Computed values

Within r2SCAN, monoclinic Al5Cu2Ag2Co (Cm) is found to have a N(E) within ~0.2 eV of E_F of 0.281 states/eV per atom.

Within vdW-DF-C09, orthorhombic Ni4Co5WMo2 (Pmm2) (at 2 GPa) is found to have a N(E) within ~0.4 eV of E_F of 1.130 states/eV per atom.

Within PBEsol, orthorhombic PtRu4 (Immm) is found to have a ΔH_f of 0.04 eV/atom.

Within BLYP, rhombohedral NiBaSe2O8 (R-3) is found to have a magnetic moment of 0.17 Bohr magnetons per atom.

triclinic C16H22Br6F2As2Sn (P-1) was studied in rVV10, where its density equals 2.506 g/cm^3, its mean nearest-neighbour distance equals 1.396 Å, its a-axis lattice constant equals 7.689 Å, its b-axis length equals 8.969 Å, its lattice parameter c equals 10.66 Å and its average As-site bond length (2 nearest neighbors) equals 1.513 Å.

coloradoite (mercury telluride) was studied in PBEsol, where its Hill-averaged shear modulus G_H equals 14.34 GPa, its Young's modulus (Voigt–Reuss–Hill average) equals 38.64 GPa, its single-crystal elastic constant C11 equals 52.95 GPa, its single-crystal elastic constant C12 equals 36.82 GPa, its single-crystal elastic constant C44 equals 21.07 GPa and its ν_H equals 0.347. Measurements on it find a shear modulus of 14.7 GPa, a Young's modulus of 39.4 GPa (290 K, Hill average from single-crystal stiffnesses), a C11 of 53.86 GPa (single crystal, 290 K, ultrasonic), a C12 of 36.6 GPa (zinc blende, 300 K), a C44 of 20.4 GPa (single crystal, 290 K) and a Poisson's ratio of 0.344 (isotropic average of measured elastic constants).

Within HSE03, tetragonal Bi3Pb7O2 (I4/mmm) (remark: doubtful) is found to have a N(E) within ~0.4 eV of E_F of 0.297 states/eV per atom.

Within GAM, tetragonal Cd2CuIr4Mn (P4/mmm) is found to have a N(E) within ~0.4 eV of E_F of 1.178 states/eV per atom, a degree of spin polarisation around E_F of -16.08 % and a largest on-site spin moment of 3.893 μB.